DFT results

Formula; Space group; System; Theory; Remark; Result; measured
Na2LaTlI6; R3; external pressure of 2 GPa; DFT (r2SCAN); doubtful: two programs disagree under PBEsol; theoretical energy gap 3.10 eV; -
Sn6SiS8; F-43m; -; r2SCAN+rVV10; doubtful; hole effective mass (harmonic mean over directions) 1.652 m_e; -
ZrPd2Zn; I4/mmm; -; MACE-MPA-0 (machine-learned potential); -; formation energy -0.67 eV/atom; -
Sn2GeS3Se3; P3m1; -; DFT (LDA); -; formation energy -0.32 eV/atom; -
AuSiP2; P-4m2; -; hybrid DFT (HSE06); doubtful: it includes the strain energy of another functional's geometry; formation energy -0.07 eV/atom; -
Mg2HfO4; C2/m; -; DFT (r2SCAN); -; "lowest ω_opt(Γ) (< 0 if imaginary) 145.7 cm-1; average κL at 300 K 14.20 W m⁻¹ K⁻¹; average κL at 300 K (isotopically pure) 14.31 W m⁻¹ K⁻¹"; -
ordered PbSe0.2Te0.8; C2/m; +2% (010) biaxial strain; PET-OMat-S (machine-learned potential); -; "energy relative to the unstrained structure 5.556 meV per atom; average in-plane stress (tensile positive) 1.249 GPa"; -
ordered Ta0.5Nb0.5Pd; P4mm; -; hybrid DFT (HSE06); -; theoretical energy gap 0.00 eV; -
ordered In0.6Al0.4As0.6Sb0.4; R3m; -; PET-OMat-S (machine-learned potential); without LO-TO splitting; maximum zone-center phonon frequency (no LO-TO splitting) 341 cm-1; -
ordered Zn0.25Cd0.75S0.25Se0.5Te0.25; Cm; -; hybrid DFT (HSE06); -; V/N 27.9 Å3/atom; -
NiCuAs; F-43m; -; DFT (PBEsol); -; θD from the mean sound velocity 200.8 K; -
ordered YGa0.5Al0.5N2; I-4; constrained to the In2GaAlN4 lattice; PBE0; -; theoretical energy gap 4.47 eV; -
CsRbSn2O3; R-3m; external pressure of 1.5 GPa; DFT (r2SCAN); -; "a 6.073 Å; c 15.58 Å; mass density 5.043 g/cm3; average nearest-neighbor distance 2.341 Å; min. Cs–1NN distance 3.134 Å; longest Cs–neighbour distance in the first coordination sphere 3.134 Å"; -
RbLiCdF6; P312; -; DFT (PBEsol); -; "density of states N(E) averaged over approximately EF ± 0.2 eV 1.106 states/eV per atom; shear modulus (VRH average) 8.21 GPa; isotropic Young's modulus in the Voigt–Reuss–Hill (VRH) scheme 22.18 GPa; C11 37.64 GPa; C12 24.61 GPa; C13 16.63 GPa"; -
MgPb2SnSe4; C2/m; external pressure of 3 GPa; DFT (r2SCAN); -; lowest ω_opt(Γ) (< 0 if imaginary) 50.67 cm-1; -
Sc8Zr2ZnIn; I4/mmm; -; MACE-MPA-0 (machine-learned potential); -; "C44 49.91 GPa; Poisson's ratio νH in the Hill approximation 0.248; polycrystalline longitudinal sound velocity 4.797 km/s; aggregate shear-wave velocity VS 2.778 km/s; θD from the mean sound velocity 321.1 K"; -
1T-palladium diselenide; -; -; optPBE-vdW; -; V/N 20.9 Å3/atom; PdSe2 (Pbca): volume 21.20 Å³/atom (diffraction)
ordered Cd0.2Zn0.8S0.2Se0.8; I-4m2; -; WC; -; hole effective mass (harmonic mean over directions) 0.249 m_e; -
Zr2Au3In2; R-3m; -; DFT (PBEsol); -; V/N 21.0 Å3/atom; -
Sc2RuCo3; R-3m; -; DFT (LDA); doubtful: it includes the strain energy of another functional's geometry; formation energy -0.35 eV/atom; -
MgAs2O4; C2/m; -; DFT (PBEsol); -; "mean clamped-ion dielectric constant 3.902; zero-frequency electronic refractive index (directional average) 1.975"; -
Ti3Rh; Fm-3m; -; MACE-MPA-0 (machine-learned potential); not the ground state; lowest ω_opt(Γ) (< 0 if imaginary) 113.4 cm-1; -
NbFeIrNi; P2/m; -; DFT (r2SCAN); -; "mass density 12.39 g/cm3; average nearest-neighbor distance 2.661 Å; avg. distance from Nb to its 12 NNs 2.666 Å"; -
HgTlAlSeTe3; P1; -; DFT (PBEsol); -; K0 28 GPa; -